Calculated properties

At the hybrid DFT (HSE06) level, ordered AgIn0.125Ga0.875O2 in R-3m, No. 166 shows a volume of 12 Å³ per atom.
Experiment gives Sr0.5Ca0.5CO3 (Pmc21) a volume of 12.24 Å³/atom (diffraction). At the r2SCAN+rVV10 level, ordered Sr0.5Ca0.5CO3 in Pmc21, No. 26 shows a volume of 12 Å³ per atom.